Calculated properties

SnZrBa2O6 (P4/mmm, tetragonal); WC; mean atomic volume 14.3 Å³ per atom
Y2GeSiO7 (C2/m, monoclinic), uniaxially strained by -3% along [100]; PET-OMAD-S (machine-learned potential); mean atomic volume 13.4 Å³ per atom
GeTiO4 (Cmmm, orthorhombic); PET-OMAD-S (machine-learned potential); mean atomic volume 9.9 Å³ per atom
Pb3La5 (P6_3/mcm, hexagonal); PET-OMAD-S (machine-learned potential) (remark: doubtful: it relaxed to a cell whose proportions differ from the given one's by over 8%); mean atomic volume 33.2 Å³ per atom
CoFe2Mn (P2/m, monoclinic); DFT (PBE); mean atomic volume 11.4 Å³ per atom
ordered Ga0.5Al0.5N (P3m1, trigonal), ordering with P3m1 symmetry, 50% of pairs unlike; DFT (PBE); mean atomic volume 11.2 Å³ per atom
V2TiWO8 (Pm, monoclinic); SevenNet-0 (machine-learned potential); mean atomic volume 11.1 Å³ per atom
Sc2PbTe4 (Pnma); PET-OMAD-S (machine-learned potential); mean atomic volume 29.5 Å³ per atom
TlGa2AlP4 (Cm), at 1.5 GPa; DFT (PBEsol); mean atomic volume 21.3 Å³ per atom
CsCl-type SnSb; vdW-DF-cx; mean atomic volume 26.7 Å³ per atom [experiment: SnSb (Fm-3m): volume 28.79 Å³/atom (diffraction)]
In2B3P5 (Imm2, orthorhombic); DFT (PBEsol); mean atomic volume 16.0 Å³ per atom
HfZrO4 (P-4m2); vdW-DF; mean atomic volume 11.8 Å³ per atom
YSc3B2N6 (Cm, monoclinic); DFT (PBEsol); mean atomic volume 14.5 Å³ per atom
ordered Cd0.75Zn0.25Se (Pc, monoclinic); DFT (r2SCAN); mean atomic volume 27.2 Å³ per atom
Cs2PbSnBr6 (P4/mmm), +1.2% uniaxial strain along [100]; CHGNet 0.3.0 (machine-learned potential); mean atomic volume 42.9 Å³ per atom
TiWS2Se2 (P-6m2, hexagonal); PBE+D3(BJ); mean atomic volume 19.1 Å³ per atom
NaCl (P6_3/mmc, hexagonal); DFT (LDA); mean atomic volume 21.2 Å³ per atom [experiment: NaCl (Fm-3m): volume 22.43 Å³/atom (diffraction)]
Ru2LaGe2 (I4/mmm, tetragonal); PET-OMAD-S (machine-learned potential); mean atomic volume 18.3 Å³ per atom
In3P2As (P3m1, trigonal); DFT (PBE); mean atomic volume 27.3 Å³ per atom
BiTlS2 (R-3m, rhombohedral), external pressure of 2 GPa; PET-OMAD-S (machine-learned potential); mean atomic volume 25.0 Å³ per atom [experiment: BiTlS2 (R-3m) at ambient pressure: volume 26.59 Å³/atom (295 K, diffraction)]
WTiSi4 (F222, orthorhombic), under biaxial strain of -0.8% in the (001) plane; DFT (PBE); mean atomic volume 13.8 Å³ per atom
SrO (P4/nmm); r2SCAN+D3(BJ); mean atomic volume 16.3 Å³ per atom [experiment: SrO (Fm-3m): volume 17.01 Å³/atom (diffraction)]
ordered InP0.5Sb0.5 (P3m1, trigonal); DFT (LDA); mean atomic volume 29.1 Å³ per atom
B4NPAs2 (Pmm2, orthorhombic); GFN1-xTB (tight binding); mean atomic volume 14.2 Å³ per atom
PbTiBa2O6 (Fm-3m, cubic); DFT (PBEsol); mean atomic volume 14.1 Å³ per atom
TaSiC2 (P3m1); PET-MAD-S 1.6 (machine-learned potential); mean atomic volume 12.2 Å³ per atom
NbGaO4 (Cmmm, orthorhombic), external pressure of 15 GPa; CHGNet 0.3.0 (machine-learned potential); mean atomic volume 10.6 Å³ per atom [experiment: NbGaO4 (C2) at ambient pressure: volume 12.59 Å³/atom (diffraction)]
Pb5C3Ge2 (P3m1), at 4.5 GPa; DFT (PBEsol); mean atomic volume 21.2 Å³ per atom
CdHgSSe (R3m), -3% biaxial strain in the (0001) plane; Stillinger-Weber (force field); mean atomic volume 25.4 Å³ per atom
Cd3S2Se (P-3m1, trigonal); DFT (PBEsol); mean atomic volume 20.5 Å³ per atom
Al2CO (P-6m2); DFT (PBEsol); mean atomic volume 10.5 Å³ per atom
Ni3PtSi4 (P2_1, monoclinic), uniaxially strained by +1.5% along [001]; DFT (PBE); mean atomic volume 13.1 Å³ per atom